Task: estimate the r2SCAN result for V2CrSi6 [C222] (+3% biaxial strain in the (100) plane, other dimensions held).
Answer: near-Fermi-level density of states (DOS, window half-width ≈ 0.2 eV) 0.594 states/eV per atom and average in-plane stress (tensile positive) 13.35 GPa

Task: estimate the MACE-MPA-0 (machine-learned potential) result for tetragonal Au2MnSc [P4/mmm] (remark: not the ground state).
Answer: mean atomic volume 17.9 A^3/atom

Q: What does B3PW91 give for trigonal Ge3Cl2Br4 [P-3m1] (+3.6% biaxial strain in the (0001) plane, other dimensions held)?
A: The calculated band gap E_g is 3.40 eV.

Q: What does optB86b-vdW give for monoclinic C2H8N4O3 [P2_1/c] (at 1 GPa)?
A: The electron effective mass is 2.40 m₀.

Task: estimate the r²SCAN+D3(BJ)-ATM result for monoclinic ordered Sc3As2Te0.5S0.5 [C2/m] (+2% uniaxial strain along [001]).
Answer: mean atomic volume 20.8 A^3/atom

Q: What does MACE-MPA-0 (machine-learned potential) give for CaSnCl6 [P312]?
A: The Hill-averaged shear modulus G_H is 9.61 GPa, the E_Hill is 24.44 GPa, the elastic constant C11 is 28.12 GPa, the elastic constant C12 is 9.67 GPa, the elastic constant C13 is 12.47 GPa and the elastic constant C33 is 37.56 GPa.

Task: estimate the r2SCAN result for tetragonal CuPd2Pt [P4/mmm].
Answer: near-Fermi-level density of states (DOS, window half-width ≈ 0.2 eV) 0.893 states/eV per atom, mean Fermi velocity ⟨v_F⟩ 4.063 10⁵ m/s, Hill-averaged shear modulus G_H 57.39 GPa, E_Hill 157.2 GPa, elastic constant C11 246.9 GPa and elastic constant C12 163.7 GPa

Q: What does HSE06 give for rhombohedral CoYF6 [R-3]?
A: The total magnetic moment per atom is 0.50 μB per atom.

Q: What does LDA give for tetragonal Ga2ZnV [I-4m2] (-1.2% uniaxial strain along [001])?
A: The mean atomic volume is 13.6 A^3/atom.

Q: What does LDA give for trigonal Co3Fe2Ge [P-3m1]?
A: The total magnetic moment per atom is 1.56 μB per atom.

Q: What does HSE06 give for monoclinic In2O3 [C2/m]?
A: The calculated smallest direct gap is 2.181 eV.
As measured, In2O3 (cubic bixbyite, Ia-3) has a band gap of 2.7 eV (single crystal, photoemission).

Task: estimate the LDA result for tetragonal AgCo [P4/nmm].
Answer: calculated band gap E_g 0.00 eV

Q: What does HSE06 give for tetragonal CuCoBa2N [P4/mmm]?
A: The ΔE_f is -0.09 eV per atom.

Task: estimate the PBEsol result for rhombohedral AlLaSe3 [R-3c].
Answer: ΔE_f -1.32 eV per atom

Task: estimate the M05-2X result for Y2CrAlO6 [P4/mmm] (remark: not the ground state).
Answer: largest local spin magnetic moment μ_spin 2.789 μB

Q: What does LDA give for rhombohedral TaCr3Cu2S8 [R-3m] (remark: not the ground state)?
A: The calculated band gap E_g is 0.00 eV.

Task: estimate the LDA result for tetragonal PbCo2Mg2 [P4/mbm].
Answer: near-Fermi-level density of states (DOS, window half-width ≈ 0.2 eV) 0.749 states/eV per atom, DOS spin polarization near E_F 13.71 % and largest local spin magnetic moment μ_spin 0.529 μB

Task: estimate the HSE06 result for tetragonal Bi4Hf5 [I4/m] (+1.6% biaxial strain in the (001) plane) (remark: doubtful).
Answer: strain energy 4.708 meV atom⁻¹

Task: estimate the MACE-MPA-0 (machine-learned potential) result for monoclinic SnAlCo4Zr4 [C2/m].
Answer: ΔE_f -0.43 eV per atom

Q: What does r2SCAN give for cubic Ga2Ti6C [Fm-3m]?
A: The total magnetic moment per atom is 0.32 μB per atom.

Task: estimate the optB86b-vdW result for orthorhombic ordered Ba0.25Sr0.75HfO3 [Amm2] (remark: doubtful).
Answer: orientationally averaged effective hole mass (harmonic average) 1.955 m₀

Task: estimate the PBEsol result for tetragonal Pt6CrMo [P4/mmm] (+3% biaxial strain in the (100) plane).
Answer: near-Fermi-level density of states (DOS, window half-width ≈ 0.2 eV) 0.904 states/eV per atom, DOS spin polarization near E_F 42.89 %, largest local spin magnetic moment μ_spin 3.165 μB, strain energy 25.18 meV atom⁻¹ and average in-plane stress (tensile positive) 8.550 GPa

Task: estimate the PBEsol result for hexagonal Tl3AgAu2Ca3 [P-62m] (-1.5% biaxial strain in the (0001) plane).
Answer: average in-plane stress (tensile positive) -1.407 GPa

Q: What does TPSSh give for trigonal InSc4YN6 [P3m1]?
A: The mean atomic volume is 12.1 A^3/atom.